Simulation summary

TiTaGe2Si2 in F222 | PBEsol | density of electronic states g(E) within roughly 0.4 eV on either side of the Fermi level: 0.299 states/eV per atom
Ag$_3$BiIn$_2$O$_6$ in C2/m, no. 12, (010) facet, 15.3 Å thick film | r²SCAN | valence band maximum below the vacuum level: 5.12 eV
CN$_2$Nb$_3$ in Immm, no. 71, (001) facet, 4.7 Å thick film | PBEsol | work function Φ: 3.68 eV
C$_4$N$_4$TaV$_3$Zr$_4$ in P3m1, no. 156 | SevenNet-l3i5 (machine-learned potential) | heat of formation: -0.64 eV atom⁻¹
Ge$_2$PtZr in Pmn2$_1$, no. 31, (100) facet, 8.2 Å thick film | PBE | average nearest-neighbor distance: 2.616 Å | distance between the top and bottom atomic planes of the slab: 6.582 Å | smallest interatomic separation: 2.492 Å
MoSe$_3$TeW, two-dimensional crystal | PBEsol (remark: doubtful) | electron affinity (EA): 3.89 eV
HfCoGa in P-62m, (10-10) surface, 17.9 Å film | PBEsol | surface energy: 2.44 J/m2
N$_5$NbTi$_2$Zr$_2$ in C2/m, no. 12 | PBEsol | density of electronic states g(E) within roughly 0.2 eV on either side of the Fermi level: 0.383 states/eV per atom
AlInN$_2$ in P3m1, no. 156, (11$\bar{2}$0) facet, 9.9 Å thick film | PBE+D3 (remark: doubtful: it includes the strain energy of another functional's geometry) | surface energy: 1.54 J/m2
Al$_4$MgO$_8$Zn in F$\bar{4}$3m, no. 216 | LDA+U | hole effective mass (harmonic mean over directions): 2.145 mₑ | mixing energy relative to ZnAl$_2$O$_4$ and MgAl$_2$O$_4$ in the Fd$\bar{3}$m structure: -1.571 meV atom⁻¹
NiPd in C2/m, no. 12, (100) facet, 4.3 Å thick film | PBE | work function Φ: 5.08 eV
rock-salt NZr, (110) facet, 6.4 Å thick film | LDA | surface energy: 3.14 J/m2
tetragonal BaO$_4$W, (001) facet, 12.9 Å thick film | rSCAN | electron affinity (EA): 2.50 eV
LaLuO$_3$ in P3m1, no. 156, Ca dopant on a Lu site, site fraction 1/6 | PBE | calculated largest gap near E$_F$: 4.289 eV | calculated energy gap between occupied and unoccupied states: 0.000 eV; vs expt.: undoped LaLuO3 (perovskite, Pnma): optical gap 5.6 eV
BNi$_2$ in I4/mcm, no. 140, (101) facet, 8.0 Å thick film | PBEsol | work function Φ: 4.96 eV
NbS$_2$Sn in P6$_3$/mmc, no. 194, N dopant on a S site, site fraction 1/16 | PBEsol | a-axis length: 3.282 Å | unit cell dimension c: 17.23 Å | ⟨d$_{NN}$⟩ (dopant site, 3-fold coordination): 2.128 Å | ΔV/V (per-atom volumes): -1.353 %
Br$_4$Cl$_4$TaY in P2, no. 3 | HSE06@PBE | calculated VBM–CBM gap: 2.70 eV
BiSb in R3m, no. 160, (11$\bar{2}$0) facet, 6.7 Å thick film | PBE | surface energy: 0.40 J/m2
Ag$_2$GeS$_3$ in Cmc2$_1$, no. 36 | PBEsol | a-axis length: 11.68 Å | unit-cell edge length b: 6.897 Å | unit cell dimension c: 6.431 Å | calculated density: 4.932 g/cm3 | average nearest-neighbor distance: 2.304 Å | smallest interatomic separation: 2.190 Å; vs expt.: a = 11.788, b = 7.075, c = 6.343 Å (300 K, synchrotron powder XRD, on the paper's own axes), density 4.82 g/cm³ (orthorhombic, experimental)
AsGa$_2$In$_2$P$_3$ in Fmm2, no. 42 | PET-OMAD-S (machine-learned potential) | average volume per atom: 23.3 Å3/atom
C15 Zn$_2$Zr, neutral B interstitial, 24-site supercell, μ_Zr at the Zr-rich limit | PET-MAD-S 1.6 (machine-learned potential) | energy of formation: 1.27 eV
Hf$_4$Se$_{10}$Ti in C2/m, no. 12, Bi dopant on a Hf site (site 2 of 2), 12.5% Bi substitution | r²SCAN (remark: doubtful) | density of electronic states g(E) within roughly 0.4 eV on either side of the Fermi level: 0.152 states/eV per atom
c-BN, (110) facet, 10.3 Å thick film | PBE | valence band maximum below the vacuum level: 6.63 eV
ZrTaIr2Si2 in Pmn21, (100) surface, 7.8 Å film | PBE | density of electronic states g(E) within roughly 0.2 eV on either side of the Fermi level: 0.698 states/eV per atom
CdI2-type MgI2 in P-3m1, sheet, 1 layer | LDA | calculated VBM–CBM gap: 3.57 eV
cryolite-type Cl$_6$Na$_3$Sc, (010) facet, 7.2 Å thick film | MACE-MPA-0 (machine-learned potential) | surface energy: 0.25 J/m2
C15 Co$_2$Ti, neutral vacancy on the Co sublattice, cell size N$_{atoms}$ = 24 | r²SCAN | average outward displacement of the defect's nearest neighbors: -0.109 Å | largest atomic shift in the host crystal: 0.119 Å
Hf$_4$S$_4$SeTe$_3$, two-dimensional crystal | r²SCAN | ΔE$_{mix}$ vs. isostructural 2D HfSSe and 2D HfSTe: 0.621 meV atom⁻¹
ISbTe$_2$ in Pmma, no. 51, neutral vacancy on the Sb sublattice, 32-atom host supercell, chemical potentials taken from the elemental phases | vdW-DF-C09 (remark: doubtful: it includes the strain energy of another functional's geometry) | energy of formation: 1.09 eV
beta-Mn$_2$O$_7$V$_2$ in C2/m, no. 12, (010) facet, 4.3 Å thick film | LDA (remark: doubtful: the gap is so narrow that the bands may be crossed or inverted) | calculated VBM–CBM gap: 0.14 eV; vs expt.: bulk Mn2O7V2 (beta, monoclinic thortveitite-like, C2/m): band gap 1.75 eV (powder, UV-vis diffuse reflectance)
As$_2$CdSrZn in P3m1, no. 156, neutral antisite Zn on the As sublattice (next to 3 Cd and 1 Zn), cell size N$_{atoms}$ = 45 | PBEsol | average outward displacement of the defect's nearest neighbors: -0.058 Å | largest atomic shift in the host crystal: 0.069 Å
Al$_2$B$_3$GaN$_3$P$_3$ in P31m, no. 157, (10$\bar{1}$0) facet, 9.6 Å thick film | PBE | surface energy: 1.23 J/m2